Calculated properties

CdI2-type PtO₂
functional: PBE+D3(BJ)
cell length a: 3.146 Å
cell parameter along the c axis: 4.148 Å
experimental value: a = 3.1, c = 4.161 Å (α, CdI2 type, powder X-ray diffraction)

zinc-blende CdSe in F-43m, No. 216, cadmium-site indium, 1 out of 16
functional: PBEsol
cell length a: 6.095 Å
average of the 4 shortest interatomic distances from the doping site: 2.695 Å
per-atom volume change ΔV/V_0: 1.094 %

TaAlPb₂O₆ in P4/mmm, No. 123
functional: PBE
cell length a: 3.986 Å
cell parameter along the c axis: 7.907 Å

Ca₂Sb in I4/mmm, No. 139
functional: PBEsol
cell length a: 4.705 Å
cell parameter along the c axis: 16.56 Å
crystallographic density D_x: 3.657 g/cm3
mean distance to the closest neighbouring atom: 3.171 Å
shortest interatomic distance d_min: 3.131 Å
experimental value: a = 4.67 Å (X-ray diffraction); Ca2Sb (I4mm): density 3.65 g/cm³ (single crystal)

ordered Zr₀.₅Ti₀.₅Te₂ in P2/m, No. 10
functional: PBE+D3(BJ)
cell length a: 6.444 Å
b: 3.784 Å
cell parameter along the c axis: 6.596 Å
crystallographic density D_x: 6.705 g/cm3
mean distance to the closest neighbouring atom: 2.792 Å
angle β between the conventional lattice vectors a and c: 90.18 °
experimental value: c = 6.55 Å (X-ray diffraction, on the paper's own axes)

W₂GaCuO₈ in P2, No. 3, oxygen-site nitrogen (site 3 of 4), doped with 12.5% nitrogen
functional: r²SCAN
cell length a: 4.615 Å
b: 5.830 Å
cell parameter along the c axis: 4.876 Å
average of the 3 shortest interatomic distances from the doping site: 1.905 Å
per-atom volume change ΔV/V_0: 1.944 %

α-SnO in P4/nmm, No. 129, -0.75% biaxial strain in the (001) plane
functional: PBE+D3(BJ)
cell length a: 3.808 Å
cell parameter along the c axis: 4.783 Å
experimental value: unstrained SnO (litharge type (B10), P4/nmm): a = 3.796 Å

Nb₂TaC₃ in P-3m1, No. 164
functional: PBEsol
cell length a: 3.146 Å
cell parameter along the c axis: 7.696 Å